{"compound": "Zr5C4O", "space_group": "R-3m", "method": "GGA-PBEsol", "B_0 [GPa]": 225}
{"compound": "tetragonal Ta4FeCu3", "space_group": "P4/mmm", "method": "r²SCAN", "B_0 [GPa]": 201}
{"compound": "monoclinic Zr2OsSi2", "space_group": "C2/m", "system": "on the lattice of Zr2FeSi2", "method": "MACE-MPA-0 (machine-learned potential)", "B_0 [GPa]": 242}
{"compound": "trigonal Co2NiAg3", "space_group": "P3m1", "method": "EAM (force field)", "B_0 [GPa]": 134}
{"compound": "trigonal InGa3As3Sb", "space_group": "P3m1", "system": "on the lattice of InGa3P3Sb", "method": "GGA-PBEsol", "B_0 [GPa]": 86}
{"compound": "hexagonal Cs2AgAuTe2", "space_group": "P-6m2", "method": "LDA+SOC", "B_0 [GPa]": 34}
{"compound": "trigonal RbNaIrF6", "space_group": "P312", "method": "r²SCAN", "B_0 [GPa]": 24}
{"compound": "rhombohedral LaCdPSe", "space_group": "R-3m", "method": "r²SCAN", "B_0 [GPa]": 28}
{"compound": "Ga5Al2As4Bi3", "space_group": "R3m", "method": "PET-OMAD-S (machine-learned potential)", "B_0 [GPa]": 50}
{"compound": "monoclinic Cs2CoSeSF", "space_group": "Cm", "method": "PET-OMat-S+D3(BJ) (machine-learned potential)", "B_0 [GPa]": 48}
{"compound": "Cd4ZnSeTe4", "space_group": "I-4m2", "method": "PET-OMAD-S (machine-learned potential)", "B_0 [GPa]": 43}
{"compound": "cubic Cr6NiPt", "space_group": "Pm-3", "method": "PET-OMat-S (machine-learned potential)", "B_0 [GPa]": 200}
{"compound": "Ga2Si2S7", "space_group": "C2/m", "method": "r²SCAN", "B_0 [GPa]": 55}
{"compound": "BiGaCl6", "space_group": "R-3", "system": "on the lattice of BiAlCl6", "method": "HSE", "B_0 [GPa]": 28}
{"compound": "rhombohedral RbLi2LaCl6", "space_group": "R-3", "method": "GGA-PBEsol", "B_0 [GPa]": 15}
{"compound": "triclinic C5H8BrIN2OSe", "space_group": "P-1", "method": "HSE06+D3(BJ)", "B_0 [GPa]": 13}
{"compound": "Hf4FeZn", "space_group": "P4/mmm", "method": "MACE-MPA-0 (machine-learned potential)", "B_0 [GPa]": 114}
{"compound": "rhombohedral Be3HgZn3Se7", "space_group": "R3m", "method": "SevenNet-0 (machine-learned potential)", "B_0 [GPa]": 65}
{"compound": "tetragonal Mn2IrRh2PtAl2", "space_group": "P-4m2", "method": "GGA-PBEsol", "B_0 [GPa]": 219}
{"compound": "orthorhombic NbC", "space_group": "Immm", "method": "PET-OMat-S (machine-learned potential)", "B_0 [GPa]": 285, "experiment": "NbC (Fm-3m): bulk modulus 300 GPa (room-temperature experiment of Brown et al. 1966)"}
{"compound": "tetragonal HfRh4Zn2Si", "space_group": "P4/mmm", "method": "r²SCAN", "B_0 [GPa]": 215}
{"compound": "rhombohedral MgHg5Se6", "space_group": "R3", "method": "MACE-MPA-0 (machine-learned potential)", "B_0 [GPa]": 39}
{"compound": "tetragonal Bi2VAlO6", "space_group": "P4/mmm", "method": "SevenNet-0 (machine-learned potential)", "B_0 [GPa]": 174}
{"compound": "rhombohedral MgHf2C", "space_group": "R3m", "method": "HSE", "B_0 [GPa]": 104}